DFT results

- yttrium scandium indium nitride (YSc$_{2}$InN) in P4/mmm, +0.75% strain applied along the [110] axis: HSE06 hybrid DFT lowest Γ-point phonon frequency excluding acoustic modes (imaginary reported as negative) 113.6 cm-1
- intermetallic Au$_{3}$In in Pm-3m: optB86b-vdW computed band gap 0.00 eV
- Ga$_{2}$Al$_{2}$N$_{3}$P in Cmm2: MACE-MPA-0 (machine-learned potential) (remark: without LO-TO splitting) highest Γ-point phonon frequency 543 cm-1
- Cs$_{2}$PoBr$_{6}$ in Fm-3m: DFT (PBEsol) cell volume per atom 36.6 Å³ per atom; vs measured: volume 36.87 Å³/atom (diffraction)
- GaAl5PAs5 in P3m1: DFT (PBEsol) cell volume per atom 22.4 Å³ per atom
- MoSi2-type Ti2Zn in I4/mmm: DFT (PBEsol) E$_{form}$ -0.16 eV/atom
- InAl$_{2}$CNO in R-3m: r2SCAN meta-GGA (remark: without LO-TO splitting) highest Γ-point phonon frequency 708 cm-1
- vacancy-ordered double perovskite cesium hexabromohafnate: DFT (PBEsol) cell volume per atom 34.8 Å³ per atom
- zirconium tin sulfide (ZrSn$_{3}$S$_{8}$) in R-3m: r²SCAN+rVV10 m$_{e}$* 0.44 m_0
- Al$_{5}$N$_{2}$P$_{2}$Sb in R3m, +2.25% strain applied along the [11-20] axis: HSE12s density of states N(E) averaged over approximately E$_{F}$ ± 0.2 eV 0.134 states/eV per atom
- beta-lead(IV) oxide in P4$_{2}$/mnm, -1.5% strain applied along the [100] axis: B3LYP cell volume per atom 14.4 Å³ per atom; vs measured: unstrained PbO2 (P42/mnm): volume 13.88 Å³/atom (diffraction)
- AgAlSnS4 in I-4: DFT (PBEsol) average high-frequency dielectric constant 6.829, orientationally averaged refractive index in the long-wavelength limit 2.613, extraordinary minus ordinary refractive index -0.040
- cesium silver chloride (CsAgCl$_{2}$) in P4/nmm: rSCAN computed band gap 2.69 eV; vs measured: CsAgCl2 (Cmcm): optical gap 4.38 eV (powder, indirect, microcrystals grown with NaCl additive (Na/Ag = 0.5), Tauc plot)
- AgNCO in Cmcm, +1.6% biaxial strain in the (010) plane, other dimensions held: rVV10 lowest Γ-point phonon frequency excluding acoustic modes (imaginary reported as negative) 27.60 cm-1
- intermetallic ZrIrRhNi in Pmmm: r2SCAN meta-GGA density of states N(E) averaged over approximately E$_{F}$ ± 0.2 eV 0.884 states/eV per atom, ⟨v$_{F}$⟩ 3.577 10⁵ m/s, unscreened plasma energy averaged over polarisation directions 5.215 eV, orientation-averaged ρλ product 8.446 10⁻¹⁶ Ω m²
- NaNb$_{3}$O$_{8}$ (sodium triniobate) in C2/c: HSE06 hybrid DFT computed band gap 4.37 eV
- RbKLiTiOF$_{5}$ in Imm2: r2SCAN meta-GGA harmonic mean of the directional hole effective masses 3.088 m_0
- Sn$_{3}$Si$_{3}$N$_{8}$ in R-3m: r²SCAN+rVV10 harmonic mean of the directional hole effective masses 1.076 m_0
- anatase (titania), +2% equibiaxial strain in (100), other strain components zero: rigid-ion Morse (force field) total energy per atom referenced to zero strain 11.09 meV/atom, ⟨σ$_{∥}$⟩ (tension positive) 7.349 GPa
- Li$_{3}$PSe$_{4}$ (lithium tetraselenophosphate) in P-43m: DFT (PBEsol) E$_{form}$ -0.75 eV/atom
- Li$_{2}$Al$_{2}$Te$_{3}$Se in C2: SCAN ΔE$_{mix}$ vs. I-42d LiAlSe$_{2}$ and I-42d LiAlTe$_{2}$ 8.957 meV/atom
- cesium sodium silver selenide (CsNaAg$_{2}$Se$_{2}$) in P-3m1: PBEsol+D3 cell volume per atom 25.1 Å³ per atom
- gallium aluminum indium nitride (Ga$_{2}$AlIn$_{2}$N$_{5}$) in R3m: r2SCAN meta-GGA harmonic mean of the directional hole effective masses 0.404 m_0
- CaNi2AgZn2 in P-3m1: DFT (PBEsol) density of states N(E) averaged over approximately E$_{F}$ ± 0.2 eV 0.506 states/eV per atom